Calculated properties

Formula & Space group & System & Functional & Average volume per atom [Å³/atom] & experimental value \\
\hline
monoclinic WZrSe₂Te₂ & P2/m, #10 & - & rev-vdW-DF2 & 25.3 & - \\
tetragonal Al₂Ru & I4/mmm, #139 & -2.25% uniaxial strain parallel to [110] & vdW-DF2 & 14.8 & - \\
ScInAl2N4 & R-3m & - & AM05 & 10.1 & - \\
orthorhombic Al₂GaN₃ & Imm2, #44 & - & PBEsol & 10.8 & - \\
tetragonal LiClF & I4/mmm, #139 & - & BLYP & 16.2 & - \\
monoclinic BiMg₂Na₃O₆ & C2/m, #12 & - & r2SCAN & 11.5 & - \\
orthorhombic V₂TiC & Cmcm, #63 & - & r2SCAN & 11.5 & - \\
rhombohedral Hg₂Pb₂SeTe₃ & R3̄m, #166 & - & MACE-MPA-0 (machine-learned potential) & 30.9 & - \\
orthorhombic NiMg₂O₃ & Immm, #71 & - & OFR2 & 9.1 & - \\
tetragonal CuRbCl₂ & P4/nmm, #129 & - & HSE06 & 26.4 & - \\
rhombohedral CdPb₄STe₄ & R3̄m, #166 & - & r2SCAN+rVV10 & 31.1 & - \\
MgMo2O4 & Fd-3m & at 9 GPa & BLYP & 11.2 & - \\
monoclinic NbMoVS₆ & Cm, #8 & -1% biaxial strain parallel to (001) & rVV10 & 18.3 & - \\
Y2O3 & R-3c & - & MACE-MPA-0 (machine-learned potential) & 14.9 & Y2O3 (Ia-3): volume 14.81 Å³/atom (diffraction) \\
rhombohedral AlRuBiLaO₆ & R3, #146 & at a pressure of 6 GPa & BEEF-vdW & 11.7 & - \\
cubic Bi₃Li₁₂Sb & Pm3̄m, #221 & - & MACE-MPA-0 (machine-learned potential) & 18.6 & - \\
hexagonal Al₂Pt₃Sr & P6/mmm, #191 & - & LDA & 17.6 & volume 18.02 Å³/atom (293 K, diffraction) \\
tetragonal Ga₂Ag₂Ba & I4/mmm, #139 & - & PBEsol & 22.6 & - \\
CaLa2Zn & P4/mmm & - & r2SCAN & 33.9 & - \\
GaSnSb & P-3m1 & -3% uniaxial strain along [1-100] & MACE-MPA-0 (machine-learned potential) & 31.9 & - \\
Hf2ZrPd3Zn6 & Imm2 & - & PBEsol & 15.6 & - \\
MgCN2 & P63/mmc & at 1.5 GPa & r2SCAN & 10.6 & - \\
Ca2SeTe & P4/mmm & - & PBEsol & 28.3 & - \\
rhombohedral Al₃CoTa₂ & R3̄m, #166 & +0.5% uniaxial strain parallel to [112̄0] & HSE06 & 14.5 & - \\